When monoclinic AlGaInP3 (space group Cm, #8) is calculated with GFN1-xTB (tight binding), the volume is 23.1 Å³ per atom.
Experimentally, InSbSe3 (Pnma) has a band gap of 0.92 eV (optical measurement). We ran DFT (LDA) on rhombohedral InSbSe3 (space group R3m, #160) and found that its calculated smallest direct gap is 0.526 eV.
We ran DFT (LDA) on tetragonal RuZrSr2O6 (space group P4/mcc, #124) and found that its formation energy is -2.95 eV per atom.
We ran DFT-PBE on tetragonal B2NP (space group P-4m2, #115) (Pm order with 67% unlike pairs) and found that its volume is 8.8 Å³ per atom.
We ran DFT-PBEsol on hexagonal MoWNbC3 (space group P-6m2, #187) (P-6m2 order with 0% unlike pairs) and found that its volume is 10.5 Å³ per atom.
We ran DFT-PBE on hexagonal La2O2S (+1.5% biaxial strain in the (0001) plane, other dimensions held) (remark: doubtful) and found that its static dielectric constant is 19.3.
When tetragonal ZnTh2 (space group I4/mcm, #140) is calculated with BLYP, the density of states within about 0.2 eV of the Fermi level is 1.185 states/eV per atom.
We ran GFN1-xTB (tight binding) on WSSe (space group P-3m1) (+2% uniaxial strain along [11-20]) and found that its volume is 18.2 Å³ per atom.